With r2SCAN meta-GGA, we obtain for monoclinic ScCuSrS3 in #11 a r²SCAN bandgap excluding SOC of 0.71 eV. Experiment gives ScCuSrS3 (Cmcm) a band gap of 2.24 eV (powder, diffuse reflectance).